DFT results

| compound | symmetry | system | measured | theory | ΔH_f [eV per atom] |
|---|---|---|---|---|---|
| Li3FeN2 | I-42d | - | - | DFT-r2SCAN | -0.54 |
| FeCo2Ge | Cmcm, no. 63 | - | FeCo2Ge (Fm-3m): formation enthalpy -46.39 kJ/mol (powder, 298 K, high-temperature direct synthesis calorimetry) | DFT-r2SCAN | -0.16 |
| ZnRb2Sb2Te5 | C2/m, no. 12 | - | - | HSEsol | -0.57 |
| Fe22Ni7O40 | P-1, no. 2 | - | - | r²SCAN+U | -1.62 |
| MoK2Br6 | P4/mnc, no. 128 | - | - | r²SCAN+U+rVV10 | -1.29 |
| VNbSrNaO6 | I4122, no. 98 | - | - | DFT-r2SCAN | -2.85 |
| Be13Si2P6 | I-43m | - | - | DFT-r2SCAN | -0.15 |
| Zr2SbO6 | Cc, no. 9 | - | - | DFT-r2SCAN | -2.96 |
| RbN | C2/m | - | - | DFT-r2SCAN | -0.13 |
| V2GeAs | P21/m, no. 11 | - | - | DFT-r2SCAN | -0.40 |
| AlNiSi | P-62m, no. 189 | - | - | DFT-r2SCAN | -0.37 |
| Zn2Ba3O5 | P-1, no. 2 | - | - | DFT-r2SCAN | -2.35 |
| NiSb2 | Pnnm, no. 58 | spin-restricted | NiSb2 (ε, Pnnm): formation enthalpy -74.1 kJ/mol | r²SCAN+rVV10 | -0.21 |
| BeSi2Sb2 | I-4 | - | - | r²SCAN+rVV10 | 0.07 |
| Bi4Sn3Ba3 | P21/m, no. 11 | - | - | DFT-r2SCAN | -0.66 |
| VSe5 | C2 | - | - | r²SCAN+rVV10 | -0.33 |
| MnCoBO5 | P63mc, no. 186 | - | - | r²SCAN+U | -1.65 |
| Mn2LiSbN | P4/mmm, no. 123 | - | - | DFT-r2SCAN | -0.51 |
| CsRuO6Cl | P-1, no. 2 | - | - | DFT-r2SCAN | -0.87 |
| Co2Pd3 | R-3m | - | - | DFT-r2SCAN | 0.05 |
| AsTe | P21/c, no. 14 | - | - | r²SCAN+rVV10 | 0.05 |
| W2Ag3O8 | C2/m, no. 12 | - | - | DFT-HSE06 | -1.29 |
| Cu2KCl4F | P-1, no. 2 | - | - | DFT-r2SCAN | -1.34 |
| Sc3AlN4 | R-3m | - | - | DFT-r2SCAN | -1.93 |
| SiP2N4S | P21/c, no. 14 | - | - | r²SCAN+rVV10 | -0.63 |
| SrCa2In2N4 | I41/acd | no spin | - | DFT-r2SCAN | -0.63 |
| Li2P4S11 | C2, no. 5 | - | - | DFT-r2SCAN | -0.47 |
| Cu2BaO3 | Fddd, no. 70 | - | - | r²SCAN+U | -1.51 |
| Hf3Se4 | Pnnm, no. 58 | - | - | r²SCAN+rVV10 | -1.39 |
| NiGe6 | P-3m1, no. 164 | - | - | DFT-r2SCAN | -0.04 |
| TeO2 | P42/mnm, no. 136 | - | TeO2 (P41212): formation enthalpy -1.11 eV/atom (298 K) | DFT-r2SCAN | -0.72 |
| Cu3O4 | P21/c | - | - | r²SCAN+U | -0.62 |